DFT results

Task: estimate the PET-MAD-S 1.6 (machine-learned potential) result for AlGa4N3Sb2 (R3m).
Answer: mean atomic volume 16.9 Å^3/atom

Q: What does SCAN give for Ga3P2As (I-4m2)?
A: The mean atomic volume is 21.0 Å^3/atom.

Task: estimate the GGA-PBEsol result for Ga3PSb2 (P3m1).
Answer: mean atomic volume 25.6 Å^3/atom

Task: estimate the PET-OMAD-S (machine-learned potential) result for NbWGeSi3 (Cm).
Answer: mean atomic volume 14.3 Å^3/atom

Q: What does r2SCAN meta-GGA give for ordered Cd0.6Hg0.4Te (R3m)?
A: The mean atomic volume is 35.4 Å^3/atom.

Q: What does GGA-PBEsol give for ordered LiCl0.5Br0.5 (P-4m2)?
A: The mean atomic volume is 22.2 Å^3/atom.

Q: What does GGA-PBEsol give for In5N4As (Imm2)?
A: The mean atomic volume is 17.4 Å^3/atom.

Q: What does PET-OMAD-S (machine-learned potential) give for GaIr2Mg (P4/mmm) (+1.5% biaxial strain in the (100) plane)?
A: The mean atomic volume is 14.2 Å^3/atom.

Q: What does PET-OMAD-S (machine-learned potential) give for WYO4 (Cmmm) (-1% biaxial strain in the (001) plane)?
A: The mean atomic volume is 12.8 Å^3/atom.

Q: What does r2SCAN+D3(BJ) give for MgSc2Ti (Cmmm)?
A: The mean atomic volume is 21.6 Å^3/atom.

Q: What does r2SCAN+rVV10 give for Al2GaPt (Cmcm)?
A: The mean atomic volume is 16.4 Å^3/atom.

In experiments on TeO2 (P41212) at ambient pressure, the volume is 14.66 Å³/atom (diffraction).
Q: What does HSE06 hybrid DFT give for tellurium dioxide (TeO2) (C2) (at 1.5 GPa)?
A: The mean atomic volume is 15.2 Å^3/atom.

Q: What does r2SCAN meta-GGA give for CuBi2ReO6 (C2/m)?
A: The mean atomic volume is 13.3 Å^3/atom.

Q: What does r2SCAN meta-GGA give for AuPt5 (P4/mmm) (at 10 GPa)?
A: The mean atomic volume is 15.1 Å^3/atom.

Task: estimate the GFN1-xTB (tight binding) result for MoTiS2Se2 (P-6m2) (remark: doubtful: it relaxed to a cell whose proportions differ from the given one's by over 8%).
Answer: mean atomic volume 18.5 Å^3/atom

When TaCo3 (Pm-3m) is measured, the volume is 12.36 Å³/atom (diffraction).
Task: estimate the HSE06 hybrid DFT result for L12 TaCo3 (Pm-3m).
Answer: mean atomic volume 11.5 Å^3/atom

Q: What does SCAN+rVV10 give for chalcopyrite cadmium silicon arsenide (I-42d)?
A: The mean atomic volume is 23.6 Å^3/atom.

Task: estimate the GGA-PBEsol result for ordered Ge0.375Si0.625 (R3m).
Answer: mean atomic volume 20.9 Å^3/atom

Q: What does PET-OMat-S (machine-learned potential) give for Ga2Na2OSe3 (C2) (-0.5% uniaxial strain along [010])?
A: The mean atomic volume is 23.3 Å^3/atom.

Q: What does r2SCAN meta-GGA give for strontium orthostannate (Sr2SnO4) (P21/m) (at 4 GPa)?
A: The mean atomic volume is 16.6 Å^3/atom.

As measured, unstrained CaSiO3 (P-1) has a volume of 12.56 Å³/atom (diffraction).
Q: What does r2SCAN meta-GGA give for cubic CaSiO3 perovskite (Pm-3m) (+4.5% biaxial strain in the (110) plane)?
A: The mean atomic volume is 9.8 Å^3/atom.

Task: estimate the PBEsol+U result for GaInCu2Se4 (I-4).
Answer: mean atomic volume 22.8 Å^3/atom

Task: estimate the vdW-DF3-opt1 result for PdScSi (P-6m2).
Answer: mean atomic volume 16.3 Å^3/atom

Experiment gives ZnPt3 (Pm-3m) a volume of 14.75 Å³/atom (diffraction).
Task: estimate the SCAN+rVV10 result for ZnPt3 (Fmmm).
Answer: mean atomic volume 14.3 Å^3/atom